Computed values

* PbZn2PSb [P4mm]: PET-OMAD-S (machine-learned potential) (remark: without LO-TO splitting) ω_max(Γ) 223 cm⁻¹
* PbSe, nanosheet, on the lattice of SnSe: PBEsol (remark: without LO-TO splitting) ω_max(Γ) 162 cm⁻¹
* GaBP2 [P-4m2, #115]: r2SCAN (remark: without LO-TO splitting) ω_max(Γ) 703 cm⁻¹
* Zn2SeTe [P3m1, #156]: Stillinger-Weber (force field) (remark: without LO-TO splitting) ω_max(Γ) 314 cm⁻¹
* wurtzite LiBr [P63mc]: PBE (remark: without LO-TO splitting) ω_max(Γ) 324 cm⁻¹; vs lab value: LiBr (Fm-3m): highest zone-centre phonon 170 cm⁻¹ (film, far-infrared transmission)
* InScO3 [R3c, #161], -3% biaxial strain in the (0001) plane: PBE (remark: without LO-TO splitting) ω_max(Γ) 645 cm⁻¹
* SnGeO4 [Pmn2_1, #31]: PBE (remark: without LO-TO splitting) ω_max(Γ) 743 cm⁻¹
* MoWS2Se2 [Pm, #6]: PBE+D3(BJ) (remark: without LO-TO splitting) ω_max(Γ) 426 cm⁻¹
* In2SeS [R3m]: LDA (remark: without LO-TO splitting) ω_max(Γ) 271 cm⁻¹
* SiSb2O7 [P6_3/m, #176]: MACE-MPA-0 (machine-learned potential) (remark: without LO-TO splitting) ω_max(Γ) 910 cm⁻¹
* ZnMg3O4 [R-3m, #166], +1% uniaxial strain along [11-20]: rigid-ion Morse (force field) (remark: without LO-TO splitting) ω_max(Γ) 713 cm⁻¹
* GaBN2 [P-4m2, #115]: PET-OMAD-S (machine-learned potential) (remark: without LO-TO splitting) ω_max(Γ) 920 cm⁻¹
* Bi4TaGaCd2 [Pmm2, #25]: r2SCAN (remark: without LO-TO splitting) ω_max(Γ) 179 cm⁻¹
* LiY6Sc [P-6m2, #187]: PBE (remark: without LO-TO splitting) ω_max(Γ) 265 cm⁻¹
* Co2SrO3 [Cmmm, #65]: CHGNet 0.3.0 (machine-learned potential) (remark: doubtful: it relaxed to a cell whose proportions differ from the given one's by over 8%; without LO-TO splitting) ω_max(Γ) 411 cm⁻¹
* Ge3C [R3m, #160]: PBE (remark: without LO-TO splitting) ω_max(Γ) 609 cm⁻¹